Calculated properties

Formula	Space group	Case	expt.	Functional	Remark	Result
triclinic AgC4NH3I	P-1	substitutional Ga on the C site (site 3 of 4), substitution level 1/16	-	HSE06+D3(BJ)	-	theoretical HOMO-LUMO energy gap ΔEHL 1.288 eV; total magnetic moment per cell 1 Bohr magnetons; largest single-site spin moment (m_max) 0.232 Bohr magnetons
tetragonal Pt2ZnGa2	P4/mbm	(100)-oriented surface, film thickness 3.5 Å	-	r2SCAN	-	density of electronic states g(E) within roughly 0.2 eV on either side of the Fermi level 0.607 states/eV per atom
cubic Ca2AuAg	Fm-3m	substitutional Cu on the Au site, substitution level 1/8	-	r2SCAN	-	density of electronic states g(E) within roughly 0.4 eV on either side of the Fermi level 0.608 states/eV per atom
MgPb3S4	C2/m	-	-	HSE06	-	theoretical maximum bandgap in the neighbourhood of the Fermi energy 0.578 eV; theoretical HOMO-LUMO energy gap ΔEHL 0.578 eV
Mn2CrGeN	I4/mcm	-	-	r2SCAN	-	magnetic moment 1.6 μB per atom
monoclinic In5Ga2Sn4	C2/m	neutral Sn vacancy (8-fold site), supercell size: 33 atoms, reference: pure elements	-	LDA	doubtful: it includes the strain energy of another functional's geometry	ΔEf 0.6 eV
trigonal ordered Sr0.5Ca0.5AgAs	P-3m1	(11-20)-oriented surface, film thickness 11.1 Å	-	HSE06	-	E_vac − E_CBM 3.5 eV
orthorhombic Pd2Au3In	Fddd	neutral In vacancy, 36-atom simulation cell	-	r2SCAN	-	average outward displacement of the defect's nearest neighbors -0.041 Å; largest displacement of a host atom 0.110 Å
monoclinic Ru3Co3Ni2Al4	P2/m	(100)-oriented surface, film thickness 12.1 Å	-	PBEsol+DMFT	-	maximum long-time d-shell magnetic moment in the paramagnetic phase 0.688 Bohr magnetons; largest instantaneous d-shell magnetic moment 1.512 Bohr magnetons; mass enhancement m*/m 1.713
TaIr3	R-3m	-	TaIr3 (Pm-3m): volume 14.67 Å³/atom (diffraction)	SevenNet-0 (machine-learned potential)	-	mean atomic volume 15 Å³/atom
CoAlCl6	-	substitutional Zn on the Co site in a sheet, substitution level 1/4	-	MACE-MPA-0 (machine-learned potential)	-	substitution energy E_sub -1.5 eV
monoclinic Pd3Au7	C2/m	neutral Pd vacancy (next to 10 Au and 2 Pd), supercell size: 30 atoms, chemical potential limit: Au-rich	-	r²SCAN+SOC	doubtful: it includes the strain energy of another functional's geometry	ΔEf 0.6 eV